Calculated properties

| formula | symmetry | system | method | remark | result | measured |
|---|---|---|---|---|---|---|
| K$_3$W$_4$O$_{12}$ | Im$\bar{3}$m | uniaxial strain ε = +2% along [001] | PBE | - | electronic density of states near the Fermi level (within about 0.4 eV) 0.178 states/eV per atom | - |
| ordered InSe$_{0.75}$S$_{0.25}$ | P3m1 | +0.75% (0001) biaxial strain | PBE+D3(BJ) | - | conduction-band effective mass 0.08 m_e | - |
| TiCoBi | F-43m | on the lattice of ZrCoBi | r²SCAN | doubtful | average nearest-neighbor distance 2.678 Å; average of the 4 shortest interatomic distances from the Ti site 2.678 Å | - |
| 2H-aluminum nitride | - | - | GW (G0W0 from PBE) | - | theoretical energy band gap 5.63 eV | band gap = 6.2 eV (wurtzite, 298 K) |
| RbCuTe | P4/nmm | +1% (001) biaxial strain | PBE+D3 | without LO-TO splitting | highest-frequency Γ mode without LO–TO splitting 123 cm-1 | - |
| hcp iron | - | - | r²SCAN | - | electronic density of states near the Fermi level (within about 0.2 eV) 1.130 states/eV per atom; ⟨v$_F$⟩ 3.911 10⁵ m/s | - |
| Co$_2$Ni$_3$Si$_{10}$ | R$\bar{3}$m | -1.6% (0001) biaxial strain | SevenNet-l3i5 (machine-learned potential) | - | cell volume per atom 13.0 Å^3/atom | - |
| wurtzite zinc oxide | P6$_3$mc | - | r²SCAN | - | cell volume per atom 11.9 Å^3/atom | volume = 11.90 Å³/atom (298 K, diffraction) |